Task: estimate the PBE result for ordered Ba0.5Sr0.5ZrO3 [Fm-3m].
Answer: computed bandgap energy 3.25 eV

Q: What does PBE give for ScGaN2 [P4/mmm] (at 6 GPa)?
A: The volume is 10.5 Å³ per atom.

Task: estimate the PET-MAD-S 1.6+D3(BJ) (machine-learned potential) result for ordered MgCl1.5Br0.5 [P3m1].
Answer: frequency of the lowest Γ-point optical mode (negative values denote imaginary frequencies) 31.80 1/cm

Task: estimate the LDA result for a nanosheet of HfSSe.
Answer: computed lowest direct band-gap energy E_dir 1.431 eV

Task: estimate the LDA result for Sc4CuAgAl2 [P4/mmm] ((001) in-plane biaxial strain of +2%).
Answer: out-of-plane strain normal to (001) -2.753 %

Q: What does rev-vdW-DF2 give for PbGe7 [Amm2]?
A: The frequency of the lowest Γ-point optical mode (negative values denote imaginary frequencies) is 24.56 1/cm.

Task: estimate the GFN1-xTB (tight binding) result for Co3Ni2Si10 [R-3m] (-2.4% biaxial strain in the (11-20) plane).
Answer: total energy per atom referenced to zero strain 9.816 meV per atom and mean in-plane stress σ∥ (positive = tensile) -5.067 GPa

Q: What does r2SCAN give for Fe4N (tetrairon nitride) [Pm-3m] (remark: doubtful)?
A: The volume is 11.0 Å³ per atom.
Measurements on Fe4N (P-43m) find a volume of 10.89 Å³/atom (diffraction).

Q: What does HSE06@PBE give for ordered Cd0.5Zn0.5Te [P3m1]?
A: The computed bandgap energy is 1.34 eV.

Q: What does vdW-DF-C09 give for L10 CoPt [P4/mmm]?
A: The average DOS within approximately ±0.2 eV of the Fermi level is 1.134 states/eV per atom, the avg. Fermi velocity vF is 3.889 10⁵ m/s, the electron spin polarization in an energy window around EF is -62.38 % and the largest atomic spin magnetic moment is 1.792 μB.
In experiments on it, the ordered moment is 1.7 μB (for Co, on a powder).

Task: estimate the CHGNet 0.3.0+D3(BJ) (machine-learned potential) result for ordered Ga0.75Al0.125In0.125P [Pm] (+0.8% uniaxial deformation along [010]).
Answer: total energy per atom referenced to zero strain 0.175 meV per atom and uniaxial stress (tension positive) 0.346 GPa

Q: What does TPSS give for ordered ThSbTe0.5Se0.5 [P21/m] (under 3 GPa)?
A: The average DOS within approximately ±0.4 eV of the Fermi level is 0.508 states/eV per atom.

Q: What does PBE give for zinc-blende Si0.5Ge0.5?
A: The computed lowest direct band-gap energy E_dir is 1.307 eV.

Q: What does PBE give for NaReS4 [I41/amd]?
A: The conduction-band effective mass is 0.69 m₀.

Q: What does PET-OMat-S (machine-learned potential) give for high-temperature tetragonal niobium oxyphosphate (biaxially strained by -3% in the (001) plane, cell otherwise fixed) (remark: without LO-TO splitting)?
A: The maximum zone-center phonon frequency (no LO-TO splitting) is 1205 1/cm.

Q: What does PBEsol give for a nanosheet of MoReS2Se2 (isotropic in-plane strain of +1%)?
A: The computed bandgap energy is 0.00 eV.

Task: estimate the MACE-MPA-0 (machine-learned potential) result for ordered Cd0.5Zn0.5SnO3 [R3] (+1.5% uniaxial deformation along [0001]).
Answer: total energy per atom referenced to zero strain 1.144 meV per atom and uniaxial stress (tension positive) 1.918 GPa

Task: estimate the LDA result for Mn6InGaC2 [Fm-3m] (spins ferromagnetic).
Answer: magnetic moment per atom 0.77 Bohr magnetons per atom

Task: estimate the MEAM (force field) result for Co5Pd [Amm2] ((001) in-plane biaxial strain of -1.5%).
Answer: volume 11.7 Å³ per atom

Task: estimate the PBEsol result for a sheet of ZrSnSe4 (on the lattice of ZrTiSe4).
Answer: mean nearest-neighbour (NN) spacing 2.660 Å, thickness d from the bottommost to the topmost atom 3.346 Å and mean distance d_avg of the 6 nearest atoms from the Sn site 2.688 Å

Task: estimate the BLYP result for a sheet of InSbTe3 (remark: doubtful).
Answer: average DOS within approximately ±0.2 eV of the Fermi level 0.073 states/eV per atom

Q: What does r2SCAN+rVV10 give for hcp Ni [P63/mmc]?
A: The electron spin polarization in an energy window around EF is -81.70 % and the largest atomic spin magnetic moment is 0.744 μB.
In the lab, Ni (Fm-3m) shows an ordered moment of 0.6 μB (for Ni, reduced to saturation at 0 K).

Q: What does PBE+D3(BJ) give for ordered W0.25Mo0.75S2 [Pmm2]?
A: The computed lowest direct band-gap energy E_dir is 1.415 eV.

Task: estimate the PBE result for β-quartz silica (+1% uniaxial deformation along [0001]) (remark: without LO-TO splitting).
Answer: maximum zone-center phonon frequency (no LO-TO splitting) 1161 1/cm
When unstrained SiO2 (P42/mnm) is measured, the highest zone-centre phonon is 966.2 cm⁻¹ (Raman).

Task: estimate the r2SCAN result for MgAl2SnO6 [R32] (under 4 GPa).
Answer: computed lowest direct band-gap energy E_dir 2.349 eV

Q: What does SevenNet-0 (machine-learned potential) give for PbSi5C3Ge3 [Cm]?
A: The volume is 16.2 Å³ per atom.

Q: What does PBEsol give for Ti3CoSi8 [Pm-3m] (fixed CoNi3Si8 cell)?
A: The average DOS within approximately ±0.4 eV of the Fermi level is 0.568 states/eV per atom.

Task: estimate the PBE+D3(BJ) result for ordered Hf0.5Zr0.5Se1.25Te0.75 [Pm] (biaxially strained by +2.4% in the (100) plane, cell otherwise fixed).
Answer: average DOS within approximately ±0.4 eV of the Fermi level 0.197 states/eV per atom, total energy per atom referenced to zero strain 7.267 meV per atom and mean in-plane stress σ∥ (positive = tensile) 1.829 GPa

Task: estimate the PBE result for Ga2AlAs3 [Imm2] ((001) in-plane biaxial strain of +0.75%).
Answer: volume 24.1 Å³ per atom

Task: estimate the GFN1-xTB (tight binding) result for wurtzite indium nitride.
Answer: volume 17.4 Å³ per atom
Experimentally, it has a volume of 15.39 Å³/atom (diffraction).

Q: What does PBE give for PtPdAu2 [P2/m]?
A: The smallest first-neighbour distance of platinum is 2.860 Å and the maximum first-shell bond length around platinum is 2.866 Å.

Q: What does HSE06 give for a nanosheet of MoTe2 (molybdenum ditelluride)?
A: The CBM depth below vacuum is 3.51 eV.